Within r²SCAN, In6ReO12 in R-3, rhombohedral is found to have a highest phonon frequency ω_max of 782 cm^-1, a ⟨ωph⟩ of 328 cm^-1, a Debye characteristic temperature from the first moment of the phonon spectrum of 630 K, a largest frequency gap in the phonon band structure of 72 cm^-1, a zero-point energy of 61.1 meV per atom and a specific heat cv at 298 K of 0.351 J g⁻¹ K⁻¹.
Sr3Fe2O4Cl2 in I4/mmm was studied in r2SCAN+U, where its highest phonon frequency ω_max equals 639 cm^-1, its maximum longitudinal phonon frequency at the Gamma point equals 589 cm^-1, its ⟨ωph⟩ equals 231 cm^-1, its Debye characteristic temperature from the first moment of the phonon spectrum equals 444 K, its largest frequency gap in the phonon band structure equals 0 cm^-1 and its zero-point energy equals 43.0 meV per atom.
Ba2AuAs in Fm-3m, cubic was studied in r2SCAN+rVV10, where its highest phonon frequency ω_max equals 149 cm^-1, its maximum longitudinal phonon frequency at the Gamma point equals 149 cm^-1, its ⟨ωph⟩ equals 77 cm^-1, its Debye characteristic temperature from the first moment of the phonon spectrum equals 147 K, its largest frequency gap in the phonon band structure equals 0 cm^-1 and its zero-point energy equals 14.3 meV per atom.
fcc Ir in Fm-3m was studied in r²SCAN, where its highest phonon frequency ω_max equals 197 cm^-1, its ⟨ωph⟩ equals 145 cm^-1, its Debye characteristic temperature from the first moment of the phonon spectrum equals 279 K, its largest frequency gap in the phonon band structure equals 0 cm^-1, its zero-point energy equals 27.0 meV per atom and its specific heat cv at 298 K equals 0.124 J g⁻¹ K⁻¹. In experiments on Ir (Fm-3m), the Debye temperature is 420 K (calorimetric, limit T to 0 K).
Within r2SCAN+U, Y2NiMnO6 in P21/c is found to have a highest phonon frequency ω_max of 673 cm^-1, a maximum longitudinal phonon frequency at the Gamma point of 667 cm^-1, a ⟨ωph⟩ of 357 cm^-1, a Debye characteristic temperature from the first moment of the phonon spectrum of 685 K, a largest frequency gap in the phonon band structure of 10 cm^-1 and a zero-point energy of 66.4 meV per atom.
Within r²SCAN, SrPtAs in P63/mmc, hexagonal is found to have a highest phonon frequency ω_max of 221 cm^-1, a ⟨ωph⟩ of 113 cm^-1, a Debye characteristic temperature from the first moment of the phonon spectrum of 218 K, a largest frequency gap in the phonon band structure of 65 cm^-1, a zero-point energy of 21.1 meV per atom and a specific heat cv at 298 K of 0.203 J g⁻¹ K⁻¹. When it is measured, the Debye temperature is 241 K (calorimetric, low-temperature heat capacity).
Within r2SCAN+rVV10, YAsTe in Pnma, orthorhombic is found to have a highest phonon frequency ω_max of 231 cm^-1, a ⟨ωph⟩ of 135 cm^-1, a Debye characteristic temperature from the first moment of the phonon spectrum of 259 K, a largest frequency gap in the phonon band structure of 0 cm^-1, a zero-point energy of 25.2 meV per atom and a specific heat cv at 298 K of 0.247 J g⁻¹ K⁻¹.
Within r²SCAN, Mg2Pb in Fm-3m, cubic (remark: may be too low, without LO-TO splitting) is found to have a highest phonon frequency ω_max of 288 cm^-1.
CuIn2SeS3 in P1 was studied in r²SCAN, where its highest phonon frequency ω_max equals 320 cm^-1, its ⟨ωph⟩ equals 173 cm^-1, its Debye characteristic temperature from the first moment of the phonon spectrum equals 332 K, its largest frequency gap in the phonon band structure equals 50 cm^-1, its zero-point energy equals 32.2 meV per atom and its specific heat cv at 298 K equals 0.347 J g⁻¹ K⁻¹.
Within r2SCAN+rVV10, SrCa2BiN in P4/mmm, tetragonal is found to have a highest phonon frequency ω_max of 465 cm^-1, a maximum longitudinal phonon frequency at the Gamma point of 407 cm^-1, a ⟨ωph⟩ of 177 cm^-1, a Debye characteristic temperature from the first moment of the phonon spectrum of 340 K, a largest frequency gap in the phonon band structure of 0 cm^-1 and a zero-point energy of 33.0 meV per atom.
Within r²SCAN, YMgGaS4 in Imma is found to have a highest phonon frequency ω_max of 394 cm^-1, a maximum longitudinal phonon frequency at the Gamma point of 394 cm^-1, a ⟨ωph⟩ of 211 cm^-1, a Debye characteristic temperature from the first moment of the phonon spectrum of 405 K, a largest frequency gap in the phonon band structure of 0 cm^-1 and a zero-point energy of 39.3 meV per atom.
Within r2SCAN+U, LiInMo3O8 in P3m1, trigonal is found to have a highest phonon frequency ω_max of 843 cm^-1, a maximum longitudinal phonon frequency at the Gamma point of 843 cm^-1, a ⟨ωph⟩ of 412 cm^-1, a Debye characteristic temperature from the first moment of the phonon spectrum of 790 K, a largest frequency gap in the phonon band structure of 51 cm^-1 and a zero-point energy of 76.6 meV per atom.
YInO3 in P63cm, hexagonal was studied in r²SCAN, where its highest phonon frequency ω_max equals 650 cm^-1, its maximum longitudinal phonon frequency at the Gamma point equals 650 cm^-1, its ⟨ωph⟩ equals 322 cm^-1, its Debye characteristic temperature from the first moment of the phonon spectrum equals 617 K, its largest frequency gap in the phonon band structure equals 23 cm^-1 and its zero-point energy equals 59.8 meV per atom.
Within r2SCAN+rVV10, C4H6CuO6 in P21/c, monoclinic is found to have a highest phonon frequency ω_max of 3084 cm^-1, a maximum longitudinal phonon frequency at the Gamma point of 3084 cm^-1, a ⟨ωph⟩ of 997 cm^-1, a Debye characteristic temperature from the first moment of the phonon spectrum of 1913 K, a largest frequency gap in the phonon band structure of 1106 cm^-1 and a zero-point energy of 185.5 meV per atom.
Within r²SCAN, FeCoP in Pnma, orthorhombic is found to have a highest phonon frequency ω_max of 480 cm^-1, a ⟨ωph⟩ of 274 cm^-1, a Debye characteristic temperature from the first moment of the phonon spectrum of 526 K, a largest frequency gap in the phonon band structure of 43 cm^-1, a zero-point energy of 51.0 meV per atom and a specific heat cv at 298 K of 0.439 J g⁻¹ K⁻¹.
CaMg2S3 in P-3m1, trigonal was studied in r²SCAN, where its highest phonon frequency ω_max equals 387 cm^-1, its maximum longitudinal phonon frequency at the Gamma point equals 387 cm^-1, its ⟨ωph⟩ equals 217 cm^-1, its Debye characteristic temperature from the first moment of the phonon spectrum equals 416 K, its largest frequency gap in the phonon band structure equals 0 cm^-1 and its zero-point energy equals 40.3 meV per atom.